With SevenNet-l3i5 (machine-learned potential), we obtain for NaMg$_{5}$ in No. 191 (cell parameters taken from SrMg$_{5}$) an elastic stiffness c44 of 13.22 GPa, a Poisson's ratio (Hill) of 0.274, a v$_{L}$ (polycrystal) of 5.213 km s⁻¹, a transverse elastic wave velocity in the polycrystal of 2.911 km s⁻¹ and a Debye characteristic temperature from elastic data of 317.8 K. With AM05, we obtain for InCu$_{2}$Sb in No. 123 a density of electronic states g(E) within roughly 0.2 eV on either side of the Fermi level of 0.451 states/eV per atom and an average v$_{F}$ of 9.511 10⁵ m/s. With SevenNet-0 (machine-learned potential), we obtain for Ba2RuCdN in P4/mmm a formation enthalpy of -0.29 eV atom⁻¹. Calculations on MgGeAs$_{2}$ in No. 122 ((100) in-plane biaxial strain of -1.2%) with r2SCAN yield an electron effective mass of 0.11 mₑ. Calculations on ordered Cd$_{0.5}$Zn$_{0.5}$S in No. 156 ((0001) in-plane biaxial strain of +1%) with Stillinger-Weber (force field) yield a strain energy per atom of 2.127 meV/atom and an average in-plane normal stress (+ tensile, − compressive) of 1.525 GPa. Calculations on ErPO4 in I41/amd with MACE-MPA-0 (machine-learned potential) yield a formation enthalpy of -3.24 eV atom⁻¹. As measured, it has a formation enthalpy of -1985 kJ/mol (powder, 298 K, oxide-melt drop solution calorimetry). With r2SCAN, we obtain for ScPtAu7 in Imm2 a formation enthalpy of -0.31 eV atom⁻¹. Calculations on H$_{6}$FeO$_{3}$F$_{3}$ in No. 160 with r2SCAN (remark: not the ground state; doubtful: it includes the strain energy of another functional's geometry) yield a formation enthalpy of -1.54 eV atom⁻¹.